rVV10 gives filled skutterudite Fe4PrP12 a V/N of 14.6 Å³/atom. In experiments on it, the volume is 14.03 Å³/atom (diffraction).
BEEF-vdW, with its ensemble's spread predicts that half-Heusler SnPtTi has a heat of formation of -0.73 eV/atom.
DFT-r2SCAN predicts that Na2SiO3 [No. 36] has a heat of formation of -2.56 eV/atom. When Na2SiO3 (Cmc21) is measured, the formation enthalpy is -1526 kJ/mol, or -2.6358 eV/atom (298 K).
MS2 gives Na6Si3OS8 [No. 14] a heat of formation of -1.29 eV/atom.
DFT-r2SCAN predicts that MnGeAs2 [I-42d] has a V/N of 23.5 Å³/atom.
RPBE gives Bi2Ge3O9 [No. 176] an elastic stiffness constant C33 of 41.1 GPa, an elastic stiffness constant C44 of 15.5 GPa and an elastic stiffness constant C66 of 31.7 GPa.
rev-vdW-DF2 gives AgTlCs2Br6 [No. 225] a unit-cell edge length a of 11.121 angstrom. Measurements on it find a = 11.08 Å.
PBE0 predicts that tetragonal BaC2 [I4/mmm] has a heat of formation of 0.00 eV/atom. In the lab, BaC2 (I4/mmm) shows a formation enthalpy of -18 kcal/mol (298 K).
DFT-r2SCAN predicts that GaFeCo2 [No. 225] has a heat of formation of -0.25 eV/atom. In the lab, it shows a formation enthalpy of -103 kJ/mol (give or take 0.027, at 298 K, by direct synthesis calorimetry).
HSEsol predicts that Al2Co3Si3O12 [No. 230] has an aggregate shear modulus of 95.3 GPa, an E (polycrystalline average) of 246 GPa, a ν_iso of 0.289, an elastic stiffness constant C11 of 326 GPa, an elastic stiffness constant C12 of 128 GPa and an elastic stiffness constant C13 of 128 GPa.
r2SCAN+D4 predicts that CdSiP2 [I-42d] has a V/N of 21.0 Å³/atom.
BEEF-vdW predicts that γ-CuI has an aggregate shear modulus of 13.2 GPa, an E (polycrystalline average) of 34.9 GPa, a ν_iso of 0.321, an elastic stiffness constant C11 of 42.6 GPa, an elastic stiffness constant C12 of 27.5 GPa and an elastic stiffness constant C13 of 27.5 GPa. Measurements on CuI (F-43m) find a C11 of 45.1 GPa (sphalerite) and a C12 of 30.7 GPa (sphalerite).
revPBE+D3 gives NaV2O4 [C2/c] a heat of formation of -2.13 eV/atom.
DFT-r2SCAN gives CoS2 [Pa-3] a cohesion energy of 4.01 eV/atom.
PBE0 gives BiTlS2 [No. 166] a theoretical Eg of 1.56 eV. Measurements on it find a band gap of 0.4 eV.
vdW-DF3-opt2 predicts that Heusler GaTiCo2 has a magnetic moment of 0.25 μ_B/atom. Experiment gives it a saturation moment per atom of 0.2 μB (L2_1).
r2SCAN-L gives pyrite-type RhSe2 a local spin moment on Rh of 0.00 Bohr magnetons.
B3LYP gives Tl6SI4 [P4/mnc] (remark: it relaxed far from the starting structure) a theoretical minimum direct band gap of 3.07 eV. Experiment gives it a band gap of 2.04 eV (direct).
HSEsol predicts that rutile MgF2 has an elastic stiffness constant C33 of 211 GPa, an elastic stiffness constant C44 of 56.5 GPa and an elastic stiffness constant C66 of 102 GPa. When it is measured, the C33 is 204.7 GPa (sellaite, single crystal), the C44 is 55.2 GPa (single crystal, 298 K, ultrasonic pulse) and the C66 is 96 GPa (single crystal).
optB88-vdW predicts that siderite (FeCO3) has a unit-cell edge length a of 4.702 angstrom and a lattice constant c of 15.204 angstrom. Measurements on it find a = 4.689, c = 15.373 Å (siderite, calcite type).
rVV10 predicts that monoclinic NaSbS2 [C2/c] has a V/N of 24.2 Å³/atom. Measurements on NaSbS2 (P-1) find a volume of 23.95 Å³/atom (diffraction).
DFT-r2SCAN gives NiGd [No. 63] a V/N of 20.4 Å³/atom. When it is measured, the volume is 20.66 Å³/atom (diffraction).
vdW-DF2 gives ZnNa2Ge2Se6 [No. 140] a theoretical minimum direct band gap of 1.09 eV.
r2SCAN+D4 predicts that AuCl3 [P21/c] has a heat of formation of -0.45 eV/atom. In experiments on it, the formation enthalpy is -118 kJ/mol, or -0.306 eV/atom (298 K).
r2SCAN0 gives KCu4AsS4 [P21] a unit-cell edge length a of 6.572 angstrom, a unit-cell parameter b of 6.430 angstrom, a lattice constant c of 9.573 angstrom and a lattice parameter β of 103.67 degrees.
AM05 gives hexagonal CrSi2 a unit-cell edge length a of 4.358 angstrom and a lattice constant c of 6.305 angstrom. In the lab, it shows a = 4.42 Å (γ hP9).
revTPSS gives orthorhombic Ba2SiO4 a unit-cell edge length a of 7.519 angstrom, a unit-cell parameter b of 5.788 angstrom and a lattice constant c of 10.242 angstrom. Experimentally, it has a = 7.507, b = 5.811, c = 10.22 Å (powder XRD, on the paper's own axes).
DFT (LDA) gives wolframite InTaO4 [P2/c] a bulk modulus B0 of 193 GPa. Experiment gives it a bulk modulus of 179 GPa (powder, X-ray diffraction under pressure).
DFT-HSE06 gives gamma-Ge3N4 [No. 227] an aggregate shear modulus of 185 GPa, an E (polycrystalline average) of 449 GPa, a ν_iso of 0.211, an elastic stiffness constant C11 of 420 GPa, an elastic stiffness constant C12 of 179 GPa and an elastic stiffness constant C13 of 179 GPa. Measurements on Ge3N4 (Fd-3m) find a shear modulus of 188 GPa (laser ultrasonics).
PBE+U gives 2H-MoSe2 [No. 194] a unit-cell edge length a of 3.322 angstrom and a lattice constant c of 15.052 angstrom. When MoSe2 (P63/mmc) is measured, a = 3.288, c = 12.92 Å (2H).
DFT (LDA) gives zircon-type ScPO4 [I41/amd] (remark: without LO-TO splitting) a top zone-centre optical mode of 1087 cm-1.
vdW-DF3-opt2 predicts that BiRbGeS4 [No. 14] has a unit-cell edge length a of 6.582 angstrom, a unit-cell parameter b of 6.762 angstrom, a lattice constant c of 17.733 angstrom and a lattice parameter β of 108.29 degrees.